DFT results

Pb2SiC (#160)
functional: r2SCAN
density of states within about 0.2 eV of the Fermi level: 0.304 states/eV per atom
mean Fermi velocity: 7.006 10⁵ m/s

ordered Hf0.4Zr0.6N (#12)
functional: r2SCAN
density of states within about 0.2 eV of the Fermi level: 0.310 states/eV per atom

Cu2GaScO4 (P-3m1)
functional: PBEsol
bulk modulus: 154 GPa

Al2BiLaO6 (#155), (0001) in-plane biaxial strain of -4.5%, no out-of-plane cell relaxation
functional: PBE
mean distance to the nearest neighbour: 1.971 Å
shortest distance from O to its first shell of neighbours: 1.861 Å
longest distance from O to its first shell of neighbours: 1.867 Å

ordered GeS1.5Se0.5, 2D slab
functional: HSE06@PBE
calculated band gap: 0.91 eV

Al4CuRh (#65)
functional: PBE
density of states within about 0.2 eV of the Fermi level: 0.417 states/eV per atom

NiPd3Ge2Si2 (#6)
functional: MACE-MPA-0 (machine-learned potential)
shear modulus (Hill average): 52.91 GPa
Young's modulus (Hill average): 139.6 GPa

Zn2Mg2TeSe3 (#42), under biaxial strain of -1.5% in the (001) plane
functional: HSE06@PBE
calculated band gap: 2.39 eV

TiSiO4 (#164)
functional: LDA
hole mass (harmonic mean over directions): 1.106 m_e

cubic perovskite TiBaO3, (001) in-plane biaxial strain of +2.4%, no out-of-plane cell relaxation
functional: SCAN
mean electron mass: 0.68 electron masses
experiment: TiBaO3 (P4mm): electron mass 6.5 m_e (n-type)

CrB2 (#194)
functional: PBEsol
volume: 7.7 Å³ per atom
experiment: CrB2 (P6/mmm): volume 7.82 Å³/atom (diffraction)

GeSc4Te7 (#164), under biaxial strain of +1.6% in the (0001) plane
functional: HSEsol
calculated band gap: 1.10 eV

NiCo2Si6 (#164), under biaxial strain of -1% in the (0001) plane
functional: PBEsol
lattice constant a: 3.721 Å
lattice constant c: 9.321 Å
density: 5.127 g/cm³
mean distance to the nearest neighbour: 2.280 Å
shortest distance from Ni to its first shell of neighbours: 2.303 Å
longest distance from Ni to its first shell of neighbours: 2.361 Å

Zn7S4Se3 (#160), ordered, space group R3m, 29% unlike pairs
functional: LDA
energy of formation: -0.82 eV per atom

GaIn5SbPAs4 (#6)
functional: PBEsol
volume: 28.3 Å³ per atom

Ir2FeMoB2 (#31), under biaxial strain of +2% in the (010) plane
functional: PW91
calculated band gap: 0.00 eV